TiMoSi$_4$ (space group Cmme, orthorhombic) / DFT-PBE / heat of formation -0.44 eV atom⁻¹
GeS2 (space group P42/nmc), -3% biaxial strain in the (001) plane / PBE+D3(BJ) / volume 21.1 Å^3/atom; vs experimental value: unstrained GeS2 (I-42d): volume 22.88 Å³/atom (diffraction)
Bi$_2$IrAlO$_6$ (space group P4/mmm, tetragonal) / MACE-MPA-0 (machine-learned potential) / lowest Γ-point phonon frequency excluding acoustic modes (imaginary reported as negative) -266.7 1/cm
Ru2CoNiSi8 (space group R3m) / MACE-MPA-0 (machine-learned potential) / bulk modulus K 166 GPa
PbCaFe$_2$O$_6$ (space group P4/mmm, tetragonal) / SevenNet-l3i5 (machine-learned potential) / volume 11.7 Å^3/atom
TiW$_2$ (space group Fmmm, orthorhombic) / MACE-MPA-0 (machine-learned potential) / volume 16.1 Å^3/atom
Sc$_2$InGaO$_6$ (space group R3, rhombohedral) / SevenNet-l3i5 (machine-learned potential) / heat of formation -2.58 eV atom⁻¹
SnPb$_3$Ge$_4$ (space group P$\bar{4}$3m, cubic) / DFT-PBEsol / density of electronic states g(E) within roughly 0.2 eV on either side of the Fermi level 0.135 states/eV per atom
Y$_3$Sc$_2$InN$_6$ (space group Cm, monoclinic), (010) biaxial strain, ε = -1.5% / DFT-PBEsol / reciprocal of the direction-averaged inverse hole effective mass 0.541 m_0 / energy difference ΔE with respect to the unstrained lattice 7.418 meV atom⁻¹ / average of the two in-plane principal stresses (tension taken as positive) -6.062 GPa
TlBiSe2 (space group R-3m), -1% biaxial strain in the (0001) plane / r²SCAN+rVV10 / energy difference ΔE with respect to the unstrained lattice 1.306 meV atom⁻¹ / average of the two in-plane principal stresses (tension taken as positive) -0.686 GPa
YScInN$_3$ (space group P3m1, trigonal) / DFT-PBE / reciprocal of the direction-averaged inverse hole effective mass 0.603 m_0
Al$_4$Sb$_3$As (space group P$\bar{4}$3m, cubic) / DFT-PBE (remark: without LO-TO splitting) / highest-frequency Γ mode without LO–TO splitting 342 1/cm
Sr3ZrMoO7 (space group I4mm) / DFT-r2SCAN (remark: doubtful: it includes the strain energy of another functional's geometry) / heat of formation -3.10 eV atom⁻¹
GeBi$_2$Te$_4$, nanosheet / PW91 / m$_e$* 0.11 m_0
4H-germanium (space group P6$_3$/mmc, hexagonal) / GFN1-xTB (tight binding) / Voigt–Reuss–Hill shear modulus 31.02 GPa / Young's modulus (Voigt–Reuss–Hill average) 81.04 GPa / elastic stiffness coefficient c$_{11}$ 113.8 GPa / elastic stiffness coefficient c$_{12}$ 53.29 GPa / elastic stiffness coefficient c$_{13}$ 42.36 GPa / elastic stiffness coefficient c$_{33}$ 123.9 GPa; vs experimental value: Ge (Fd-3m): shear modulus 55 GPa (polycrystal, 298 K), Young's modulus 131.6 GPa (isotropic aggregate from single-crystal data)
Sb$_2$AsPO$_{10}$ (space group C2, monoclinic), under uniaxial strain of +1.5% in the [001] direction / PET-OMAD-S (machine-learned potential) / volume 13.3 Å^3/atom
In3PAs2 (space group P3m1) / DFT-PBEsol (remark: doubtful) / elastic stiffness coefficient c$_{44}$ 23.36 GPa / Poisson's ratio (Voigt–Reuss–Hill average) 0.312 / empirically estimated Vickers hardness 3.805 GPa / longitudinal sound velocity v$_l$ (polycrystalline) 4.187 km s⁻¹ / transverse elastic wave velocity in the polycrystal 2.188 km s⁻¹ / Debye temperature derived from elastic moduli 241.1 K
Y2Al2GeSi (space group Amm2), at 4 GPa / DFT-PBEsol / longest Ge–neighbour distance in the first coordination sphere 2.990 angstrom / ΔV/V -3.943 %
KTlI2 (space group P-3m1) / GW (G0W0 from PBE) / computed E$_{gap}$ 4.40 eV
Zn$_2$Sn$_3$O$_8$ (space group C2/m, monoclinic), external pressure of 3 GPa / PBE+D3(BJ) (remark: doubtful) / reciprocal of the direction-averaged inverse hole effective mass 6.144 m_0
NiAg2In (space group P3m1) / DFT (LDA) (remark: doubtful: it includes the strain energy of another functional's geometry) / heat of formation 0.14 eV atom⁻¹
WMoGeSi$_3$ (space group Cm, monoclinic) / AM05 / density of electronic states g(E) within roughly 0.2 eV on either side of the Fermi level 0.099 states/eV per atom
SiGe (space group P3m1, trigonal), (0001) biaxial strain, ε = +2% / GFN1-xTB (tight binding) / energy difference ΔE with respect to the unstrained lattice 8.875 meV atom⁻¹ / average of the two in-plane principal stresses (tension taken as positive) 2.970 GPa
Zr2Fe2AsI (space group R3m) / GW (G0W0 from PBE) / computed E$_{gap}$ 0.24 eV
CrWN2 (space group Pmm2), -2% uniaxial strain along [010] / DFT-PBEsol / cell length a 2.750 angstrom / lattice constant b 2.718 angstrom / cell parameter along the c axis 4.788 angstrom / crystallographic density D$_x$ 12.24 g/cm³ / average nearest-neighbor distance ⟨d$_{NN}$⟩ 2.086 angstrom / minimum first-shell distance around N 2.061 angstrom
CoNi$_3$AgCd$_3$ (space group P4mm, tetragonal) / DFT-PBE / density of electronic states g(E) within roughly 0.2 eV on either side of the Fermi level 1.069 states/eV per atom / DOS spin polarization near E$_F$ -59.31 % / maximum site-projected spin moment 1.709 Bohr magnetons
In$_3$GaP$_4$ (space group Amm2, orthorhombic), (001) biaxial strain, ε = -0.75% / HSE06@PBE / computed E$_{gap}$ 1.35 eV; vs experimental value: In0.75Ga0.25P (P63mc): band gap 1.6 eV (nanostructure, 10 K, photoluminescence assigned to band-to-band emission)
CoNi$_3$ (space group Cmmm, orthorhombic), (001) biaxial strain, ε = +1% / vdW-DF-cx / density of electronic states g(E) within roughly 0.2 eV on either side of the Fermi level 1.394 states/eV per atom / average band velocity magnitude at E$_F$ 2.420 10⁵ m/s / DOS spin polarization near E$_F$ -77.45 % / maximum site-projected spin moment 1.659 Bohr magnetons; vs experimental value: unstrained CoNi3 (alloy, Fm-3m): ordered moment 1.9 μB (for Co, neutron diffuse scattering)
AlB$_2$As$_3$ (space group P$\bar{6}$m2, hexagonal) / PBEsol+D3(BJ) / density of electronic states g(E) within roughly 0.4 eV on either side of the Fermi level 0.260 states/eV per atom
AlB5As6 (space group Amm2) / DFT (LDA) (remark: doubtful: it includes the strain energy of another functional's geometry) / heat of formation 0.51 eV atom⁻¹
In$_3$SbSe$_6$, nanosheet, keeping the Bi$_3$SbSe$_6$ lattice / HSE03 (remark: doubtful) / CBM depth below vacuum 5.09 eV
ZrTiN2 (space group P2/m), -1.2% uniaxial strain along [001] / DFT-r2SCAN / density of electronic states g(E) within roughly 0.4 eV on either side of the Fermi level 0.377 states/eV per atom / energy difference ΔE with respect to the unstrained lattice 1.855 meV atom⁻¹ / axial stress under uniaxial loading (tensile positive) -4.604 GPa